Calculations on Zr27Ti26C54Se [P-1] (spin polarization neglected) with r2SCAN meta-GGA yield a ΔEf of -0.9 eV atom⁻¹. With r²SCAN+rVV10, we obtain for chalcopyrite BeGeAs2 a ΔEf of -0.2 eV atom⁻¹. With r2SCAN meta-GGA, we obtain for V3Fe4Ga [R-3m] a ΔEf of -0.1 eV atom⁻¹. With r2SCAN meta-GGA, we obtain for PdAsSe [P213] a ΔEf of -0.4 eV atom⁻¹. Calculations on Zr8V15SbO56 [R3] with r2SCAN meta-GGA yield a ΔEf of -2.8 eV atom⁻¹. Calculations on BaAg2O2 [I41/amd] with r2SCAN meta-GGA yield a ΔEf of -1.3 eV atom⁻¹. Calculations on Ni9InSb2 [P4/mmm] with r2SCAN meta-GGA yield a ΔEf of -0.1 eV atom⁻¹. With r2SCAN meta-GGA, we obtain for TaPd6Cd [P4/mmm] a ΔEf of -0.5 eV atom⁻¹. With r²SCANh, we obtain for CsGaP [Immm] a ΔEf of -0.5 eV atom⁻¹. Calculations on (H3O)4HfOsF12 [P-1] with r²SCAN+rVV10 yield a ΔEf of -1.9 eV atom⁻¹. With r2SCAN meta-GGA, we obtain for TiCoSi [P-62m] a ΔEf of -0.7 eV atom⁻¹. In experiments on HfPd (Cmcm), the formation enthalpy is -134.8 kJ/mol, or -0.6986 eV/atom (high-temperature mixing calorimetry at 1400 K). With r2SCAN meta-GGA, we obtain for HfPd [Pm-3m] a ΔEf of -0.6 eV atom⁻¹.